Formula & Space group & Method & Volume [Å³ per atom] & observed \\
\hline
monoclinic ordered ScAl$_{0.5}$Ga$_{0.5}$O$_{3}$ & Cm, no. 8 & SevenNet-l3i5 (machine-learned potential) & 11 & - \\
half-Heusler TiNiGe & - & GGA-PBEsol & 15 & - \\
tetragonal AgIr & P4/mmm, no. 123 & PET-OMat-S (machine-learned potential) & 16 & - \\
TiO2 & P6222 & vdW-DF-cx & 19 & TiO2 (P42/mnm): volume 10.40 Å³/atom (diffraction) \\
rhombohedral GdInN$_{2}$ & R-3m, no. 166 & r²SCAN & 14 & - \\
Li2TaNbS6 & R3 & MACE-MPA-0 (machine-learned potential) & 20 & - \\
tetragonal Li$_{3}$PS$_{4}$ & I-42m, no. 121 & GGA-PBE & 20 & - \\
Ta2Se & P4/nmm & MACE-MPA-0 (machine-learned potential) & 19 & volume 18.67 Å³/atom (diffraction) \\
HfGeSi2O8 & I-4m2 & GGA-PBEsol & 10 & - \\
Sn3Ge & P-4m2 & MACE-MPA-0 (machine-learned potential) & 32 & - \\
rhombohedral ordered In$_{1.5}$Ga$_{0.5}$O$_{3}$ & R3, no. 146 & MACE-MPA-0+D3(BJ) (machine-learned potential) & 12 & - \\
orthorhombic CrTaO$_{4}$ & Cmmm, no. 65 & PET-OMat-S (machine-learned potential) & 11 & - \\